First-principles data

Compound & Space group & Functional & Remark & Result & experiment \\
\hline
Ba₃CeHf₂O₉ & P-3m1 & r²SCAN & - & avg. Bader charge (Ba) 1.59 e; avg. Bader charge (Ce) 2.32 e; avg. Bader charge (Hf) 2.68 e; avg. Bader charge (O) -1.38 e & - \\
K₄HCl₃ & Cmmm & r2SCAN+rVV10 & - & V_zz at the H nucleus -0.007 ×10²¹ V/m²; (V_xx − V_yy)/V_zz at the H site 0.24; H quadrupolar coupling constant C_Q (absolute value) 0.0005 MHz; frequency of the uppermost H NQR line 0.0004 MHz & - \\
Ba2EuMoO6 & Fm-3m & r²SCAN & - & net magnetic moment μ 0.70 μ_B/atom & - \\
Ca₃Ga₂Al₄ & C2/m & r²SCAN & - & interband imaginary permittivity ε″ at 3 eV 16; interband imaginary permittivity ε″ at 5 eV 4.7 & - \\
(CNS3Br)(AsF6) & P-1 & r2SCAN+rVV10 & - & cell volume per atom 16.7 Å3/atom & volume 17.51 Å³/atom (198 K, diffraction) \\
Sc₄Pd₅Al & P4/mmm & r²SCAN & - & minimum Pd–Al interatomic distance 2.70 Å; minimum Sc–Pd interatomic distance 2.82 Å & - \\
Tl₂Ti₂O₅ & C2/m & r²SCAN & - & theoretical min. direct gap 2.76 eV; theoretical fundamental gap including spin–orbit effects 2.59 eV & - \\
ordered BiSb₀.₅As₀.₅ & R3m & r2SCAN+rVV10 & - & reflectance (λ = 450 nm) 63 %; reflectance (λ = 550 nm) 59 %; reflectance (λ = 633 nm) 54 %; reflectance (λ = 650 nm) 53 % & - \\
Fe₂NiPt₃ & Cmmm & r²SCAN & - & worst-axis resistivity scaling figure of merit ρ_0 × λ 13.0 ×10⁻¹⁶ Ω m²; spin polarization P of the electric current 71 % & - \\
C₄H₁₂ClP & P6₃mc & r2SCAN+rVV10 & - & cell volume per atom 10.3 Å3/atom & - \\
Rb₄La₃PuSe₈ & R-3m & r2SCAN+rVV10 & - & mean Bader basin volume V_Bader of Rb 29.0 Å³; mean Bader basin volume V_Bader of La 22.4 Å³; mean Bader basin volume V_Bader of Pu 22.4 Å³; mean Bader basin volume V_Bader of Se 40.6 Å³ & - \\
CaPtZn2Ga & Imm2 & r²SCAN & metallic, and in good metals electrons carry most of the heat & ratio of bulk to shear moduli (K/G) 4.07; longitudinal speed of sound 3.70 km s⁻¹; shear sound velocity 1.59 km s⁻¹; average sound speed v_avg 1.80 km s⁻¹; T_Debye 203 K; minimum phonon thermal conductivity 0.55 W/(m K) & - \\
LaScIn₆ & P4/mmm & r²SCAN & - & electronic DOS at the Fermi energy 0.52 per eV per atom & - \\
Pu₂O₂Se & P-3m1 & r²SCAN & - & J_s 1.23 T & - \\
Y4PdAg2Al & R-3m & r²SCAN & - & reflectance (λ = 450 nm) 43 %; reflectance (λ = 550 nm) 42 %; reflectance (λ = 633 nm) 48 %; reflectance (λ = 650 nm) 49 % & - \\
RbLiPuBr5 & C2/c & r2SCAN+U & - & VBM offset between the two spin channels 1.00 eV; spin splitting between the conduction band edges 1.71 eV & - \\